Calculated properties

Task: estimate the PET-MAD-S 1.6 (machine-learned potential) result for ordered Si0.5Ge0.5 (space group P3m1, No. 156).
Answer: volume per atom 21.4 Å^3/atom

Task: estimate the PBEsol result for N6Nb3Ta2V (space group P3, No. 143).
Answer: volume per atom 10.9 Å^3/atom

Task: estimate the PBE result for BrSbSn2 (space group R-3m, No. 166).
Answer: volume per atom 32.3 Å^3/atom

Task: estimate the PBEsol result for Se5Te3 (space group Pm-3m, No. 221).
Answer: volume per atom 25.2 Å^3/atom

As measured, PbSr (Cmcm) has a volume of 35.66 Å³/atom (diffraction).
Q: What does PBEsol give for PbSr (space group Cmcm, No. 63)?
A: The volume per atom is 35.4 Å^3/atom.

Experimentally, Ag2O (Pn-3m) has a volume of 17.98 Å³/atom (diffraction).
Q: What does r2SCAN give for cuprite-type Ag2O (space group Pn-3m)?
A: The volume per atom is 17.9 Å^3/atom.

Q: What does MACE-MPA-0+D3(BJ) (machine-learned potential) give for PtS2Se2Sn (space group Pm, No. 6)?
A: The volume per atom is 21.8 Å^3/atom.

Measurements on O3SrTi (Pm-3m) find a volume of 11.91 Å³/atom (diffraction).
Q: What does PET-MAD-S 1.6 (machine-learned potential) give for O3SrTi (space group R3m, No. 160)?
A: The volume per atom is 12.0 Å^3/atom.

Q: What does PBEsol give for C5Hf2NbTi2 (space group Imm2, No. 44)?
A: The volume per atom is 11.1 Å^3/atom.

Task: estimate the rigid-ion Morse (force field) result for O4SnZr (space group I4_1/amd, No. 141).
Answer: volume per atom 13.5 Å^3/atom

Q: What does MACE-MPA-0 (machine-learned potential) give for Ba2HfNbO12Sr2Ti2 (space group P-4m2, No. 115)?
A: The volume per atom is 13.6 Å^3/atom.

Q: What does PBE give for ordered In0.8Al0.1Ga0.1Sb (space group Cm, No. 8)?
A: The volume per atom is 34.8 Å^3/atom.

Task: estimate the PBE result for ordered SnSe0.5S1.5 (space group R-3m, No. 166).
Answer: volume per atom 25.4 Å^3/atom

In experiments on O2Zr (P21/c), the volume is 11.73 Å³/atom (298 K, diffraction).
Q: What does PET-OMAD-S (machine-learned potential) give for anatase-type O2Zr?
A: The volume per atom is 14.2 Å^3/atom.

Q: What does PET-OMat-S (machine-learned potential) give for ordered KCl0.6Br0.4 (space group Immm, No. 71)?
A: The volume per atom is 34.6 Å^3/atom.

Q: What does PET-OMat-S (machine-learned potential) give for B20-type GeMn?
A: The volume per atom is 13.7 Å^3/atom.

Task: estimate the MACE-MPA-0 (machine-learned potential) result for ordered Sn0.75Si0.25 (space group P1, No. 1) (remark: doubtful).
Answer: volume per atom 28.6 Å^3/atom

Q: What does SevenNet-l3i5 (machine-learned potential) give for CGa4 (space group R-3m, No. 166)?
A: The volume per atom is 19.6 Å^3/atom.

Task: estimate the PBE result for AlGeSr (space group P-6m2, No. 187).
Answer: volume per atom 25.8 Å^3/atom

Task: estimate the PBEsol result for ordered Ba0.5Sr0.5Hf0.5Zr0.5O3 (space group P4/nmm, No. 129).
Answer: volume per atom 14.2 Å^3/atom

Task: estimate the MACE-MPA-0 (machine-learned potential) result for ordered Ga0.5In1.5O3 (space group R3, No. 146).
Answer: volume per atom 12.3 Å^3/atom

Q: What does MEAM (force field) give for CSi3 (space group Fmm2, No. 42) (remark: doubtful: it relaxed to a cell whose proportions differ from the given one's by over 8%)?
A: The volume per atom is 16.1 Å^3/atom.

Experiment gives SeSr (Fm-3m) a volume of 30.23 Å³/atom (diffraction).
Q: What does LDA give for rock-salt SeSr?
A: The volume per atom is 28.9 Å^3/atom.

Task: estimate the MACE-MPA-0 (machine-learned potential) result for ordered Sn0.5Si0.5HfO4 (space group Imm2, No. 44).
Answer: volume per atom 11.5 Å^3/atom

Q: What does SevenNet-l3i5 (machine-learned potential) give for GeSiN2O (space group Cm)?
A: The volume per atom is 13.0 Å^3/atom.

Q: What does AM05 give for ordered Sn0.375Si0.625 (space group P1, No. 1)?
A: The volume per atom is 25.3 Å^3/atom.

Q: What does PBE give for ordered Hf0.25Zr0.75N (space group Cmmm, No. 65)?
A: The volume per atom is 12.0 Å^3/atom.

Q: What does PET-OMat-S+D3(BJ) (machine-learned potential) give for ordered Mg0.25Zn0.75O (space group Amm2, No. 38)?
A: The volume per atom is 12.6 Å^3/atom.

Task: estimate the PBE result for TiGeSi2N4O2 (space group P1).
Answer: volume per atom 13.6 Å^3/atom

Task: estimate the PBE result for Al4Co2NiPt (space group P4/mmm, No. 123).
Answer: volume per atom 12.5 Å^3/atom

In the lab, O7Si2Y2 (C2/m) shows a volume of 12.91 Å³/atom (100 K, diffraction).
Task: estimate the PET-OMat-S (machine-learned potential) result for beta-O7Si2Y2.
Answer: volume per atom 13.3 Å^3/atom

Task: estimate the PBE result for Al2GaP3 (space group Cc, No. 9).
Answer: volume per atom 20.9 Å^3/atom